Simulation summary

crystal	space group	theory	remark	result	measured
Co₃Fe₄(PO₄)₆	P-1	r2SCAN+U	-	volume per atom 11 Å^3/atom	volume = 11.00 Å³/atom (diffraction)
NbBO4	I41/amd	r2SCAN meta-GGA	-	ΔH_f -2.8 eV/atom	-
CaLaCo₄As₄	P4/mmm	r2SCAN meta-GGA	the magnetic order is undecided	magnetic moment 0.4 Bohr magnetons per atom	-
La7Ga16WO36	Cm	r2SCAN meta-GGA	-	volume per atom 13 Å^3/atom	-
Ce₂Pd₉Sb₃	Cmcm	r2SCAN meta-GGA	-	density 10.13 g/cm³; E_compound − E_competing phases -17 meV/atom; energy of cohesion 4.49 eV/atom; electronic density of states at the Fermi level N(E_F) 0.51 per eV per atom	-
Ho2GaTe	Cmcm	r2SCAN+rVV10	-	volume per atom 25 Å^3/atom	-
KNaLaTaO₅	P4/nmm	r2SCAN meta-GGA	-	hydrogenic donor binding energy 168.74 meV; donor Bohr radius 3.8 Å; effective static dielectric constant seen by a point charge 13.0	-
Ni₅Cu₃	R-3m	r2SCAN meta-GGA	-	ΔH_f 0.0 eV/atom	-